Task: estimate the DFT (PBEsol) result for ZrK$_{2}$TeO$_{6}$ (Fm$\bar{3}$m).
Answer: energy of formation -2.17 eV per atom

Task: estimate the hybrid DFT (HSE06) result for KAuGe2 (P4/mmm).
Answer: density 3.501 g/cm³, mean distance to the nearest neighbour 2.610 Å, lattice constant a 5.115 Å, lattice constant c 6.914 Å and mean distance from the Ge site to its first shell of neighbours 2.140 Å

Q: What does DFT (PBEsol) give for Y$_{2}$LiO$_{3}$H (Immm)?
A: The bulk modulus is 156 GPa.

Q: What does DFT (PBEsol) give for Y2ScAg3O6 (C2/m)?
A: The elastic Debye temperature is 326.1 K.

Task: estimate the WC result for InYCO (P6$_{3}$mc).
Answer: calculated smallest direct gap 1.089 eV

Q: What does SG4 give for Ir$_{2}$CaBaGe$_{6}$ (Amm2)?
A: The volume is 19.9 Å³ per atom.

Q: What does DFT (PBEsol) give for NbGaBa$_{2}$O$_{6}$ (Fm$\bar{3}$m) (-1.5% biaxial strain parallel to (111))?
A: The volume is 12.7 Å³ per atom.

Q: What does DFT (r2SCAN) give for TaLaSr$_{2}$O$_{6}$ (C2/m)?
A: The mean electron mass is 0.80 electron masses.

Task: estimate the DFT (PBEsol) result for TeO$_{3}$ (R$\bar{3}$c) (-1.5% [0001] uniaxial strain).
Answer: lowest optical phonon at the zone centre (negative if imaginary) 201.0 cm⁻¹, mean lattice thermal conductivity at 300 K 48.78 W/(m K), lattice thermal conductivity across the c axis at 300 K 42.19 W/(m K), lattice thermal conductivity along the c axis at 300 K 61.95 W/(m K) and mean lattice thermal conductivity at 300 K with a single isotope of each element 50.44 W/(m K)

Task: estimate the evGW0@r2SCAN result for Zn$_{2}$GeSiN$_{4}$ (I$\bar{4}$2m) (-1% [001] uniaxial strain).
Answer: calculated band gap 3.60 eV

Q: What does Stillinger-Weber (force field) give for Zn$_{4}$Cd$_{2}$S$_{3}$Se$_{3}$ (P3m1) (-0.5% biaxial strain parallel to (10$\bar{1}$0))?
A: The energy relative to the unstrained cell is 0.481 meV/atom and the mean in-plane stress, positive in tension is -0.668 GPa.

Task: estimate the hybrid DFT (HSE06) result for KHI2 (I4/mcm).
Answer: elastic Debye temperature 119.4 K

Task: estimate the DFT (PBEsol) result for AlCuF$_{5}$ (Immm) (remark: without LO-TO splitting).
Answer: top optical phonon 708 cm⁻¹

Q: What does DFT (r2SCAN) give for GaAlFe$_{6}$Si$_{4}$ (I4/mmm)?
A: The lattice constant a is 3.895 Å, the lattice constant c is 16.72 Å, the density is 7.122 g/cm³, the mean distance to the nearest neighbour is 2.362 Å, the shortest distance from Ga to its first shell of neighbours is 2.467 Å and the longest distance from Ga to its first shell of neighbours is 2.802 Å.

Task: estimate the PET-OMAD-S (machine-learned potential) result for PtZrSi (Pnma).
Answer: volume 16.0 Å³ per atom
Experimentally, it has a volume of 16.17 Å³/atom (295 K, diffraction).

Task: estimate the SevenNet-0 (machine-learned potential) result for BeSe$_{2}$ (C2/m).
Answer: volume 18.6 Å³ per atom

Q: What does hybrid DFT (HSE06) give for Hg$_{3}$Mg$_{4}$S$_{6}$Se (R3m) (external pressure of 1 GPa)?
A: The calculated smallest direct gap is 1.095 eV.

Q: What does r2SCAN+rVV10 give for PdLi$_{2}$O$_{2}$ (Immm)?
A: The calculated smallest direct gap is 2.161 eV.

Task: estimate the AM05 result for Mo$_{4}$TiTa (P$\bar{3}$m1) (remark: doubtful: it includes the strain energy of another functional's geometry).
Answer: energy of formation -0.12 eV per atom

Q: What does vdW-DF-cx give for ordered Sc$_{0.5}$In$_{0.5}$N (R3m) (+1.5% [0001] uniaxial strain)?
A: The volume is 15.2 Å³ per atom.

Q: What does HISS give for CsIF$_{6}$ (R$\bar{3}$) ((10$\bar{1}$0) in-plane biaxial strain of +2%, no out-of-plane cell relaxation)?
A: The calculated smallest direct gap is 5.818 eV.

Q: What does MACE-MPA-0 (machine-learned potential) give for NiLaBaO$_{4}$ (I4mm)?
A: The lowest optical phonon at the zone centre (negative if imaginary) is 87.60 cm⁻¹.

Task: estimate the MACE-MPA-0 (machine-learned potential) result for Cu$_{2}$Al$_{3}$ (I4/mmm) (external pressure of 4 GPa).
Answer: volume 13.8 Å³ per atom

Task: estimate the DFT-LDA result for GaPt$_{5}$P (P4/mmm) (-3% [110] uniaxial strain).
Answer: density of states within about 0.2 eV of the Fermi level 0.196 states/eV per atom